Simulation summary

ordered In0.75Ga0.25Te (#97) / PET-MAD-S 1.6 (machine-learned potential) (remark: without LO-TO splitting) / top optical phonon: 184 cm-1
ordered Mg0.75Zn0.25S (#221), (001)-plane biaxial strain: -2.25% / PBE (remark: without LO-TO splitting) / top optical phonon: 348 cm-1
Mo2SSe3, sheet, +4% uniaxial strain along a shortest lattice vector, other dimensions held / PBE (remark: without LO-TO splitting) / top optical phonon: 393 cm-1
ordered Zr0.5Ti0.5O2 (#65), uniaxially strained by +1.5% along [001], zero transverse strain / rigid-ion Morse (force field) (remark: without LO-TO splitting) / top optical phonon: 894 cm-1; vs experiment: unstrained Zr0.5Ti0.5O2 (zirconium titanate, Zr/Ti disordered, Pbcn): highest zone-centre phonon = 790 cm⁻¹ (powder, Raman spectroscopy)
Nb1 Ni1 Si1 (#216) / PBEsol (remark: without LO-TO splitting) / top optical phonon: 307 cm-1
Mo1 Ru1 (#187) / r²SCAN (remark: without LO-TO splitting) / top optical phonon: 140 cm-1
In1 S1 (#187), fixed InSe cell / PBE+D3(BJ) (remark: without LO-TO splitting) / top optical phonon: 260 cm-1; vs experiment: unstrained In1 S1 (Pnnm): highest zone-centre phonon = 317.6 cm⁻¹ (single crystal, 300 K, Raman scattering)
LiHTa2O6 (R3) / SevenNet-l3i5 (machine-learned potential) (remark: without LO-TO splitting) / top optical phonon: 1198 cm-1
rock-salt NbC (Fm-3m), -4.5% biaxial strain in the (111) plane / PBEsol (remark: without LO-TO splitting) / top optical phonon: 600 cm-1; vs experiment: unstrained NbC (Fm-3m): zone-centre TO phonon = 17 THz (zone-centre optical mode, TO and LO not distinguished)
rock-salt ThN (Fm-3m) / rVV10 (remark: without LO-TO splitting) / top optical phonon: 346 cm-1
Cs2Pb2Br3I3 (Pmmm) / SevenNet-0 (machine-learned potential) (remark: without LO-TO splitting) / top optical phonon: 103 cm-1
Ag1 Co10 Ni1 (#156) / EAM (force field) (remark: without LO-TO splitting) / top optical phonon: 317 cm-1
AlN (P63/mmc) / LDA (remark: doubtful: it relaxed to a cell whose proportions differ from the given one's by over 8%; without LO-TO splitting) / top optical phonon: 896 cm-1; vs experiment: AlN (F-43m): highest zone-centre phonon = 646 cm⁻¹ (film, infrared spectroscopic ellipsometry)
Ba3 Ge1 Se4 (#221), fixed Ba3GeS4 cell / PBEsol (remark: without LO-TO splitting) / top optical phonon: 181 cm-1
fluorite-type SrCl2, (001)-plane biaxial strain: +2% / r2SCAN+D3(BJ)-ATM (remark: without LO-TO splitting) / top optical phonon: 191 cm-1
Co1 Cu1 (#166) / MACE-MPA-0 (machine-learned potential) (remark: without LO-TO splitting) / top optical phonon: 251 cm-1
Al2 Pt1 (#139) / PET-OMat-S (machine-learned potential) (remark: without LO-TO splitting) / top optical phonon: 427 cm-1
Bi1 Hg1 S2 (#156) / PBE (remark: without LO-TO splitting) / top optical phonon: 270 cm-1
δ-WN, uniaxially strained by +1.5% along [11-20], zero transverse strain / MACE-MPA-0 (machine-learned potential) (remark: without LO-TO splitting) / top optical phonon: 554 cm-1
IrRh (P4/mmm) / PBE (remark: without LO-TO splitting) / top optical phonon: 206 cm-1
Au2 Ti1 (#139), (001) biaxial strain, ε_∥ = +1.6%, ε_⊥ = 0 / PBEsol (remark: without LO-TO splitting) / top optical phonon: 217 cm-1
Ni1 Zr2 (#140), external pressure of 2 GPa / PET-OMAD-S (machine-learned potential) (remark: without LO-TO splitting) / top optical phonon: 237 cm-1
Mo1 N2 Nb1 (#164) / PET-OMat-S (machine-learned potential) (remark: without LO-TO splitting) / top optical phonon: 506 cm-1
As1 Ga6 N5 (#156) / GFN1-xTB (tight binding) (remark: without LO-TO splitting) / top optical phonon: 475 cm-1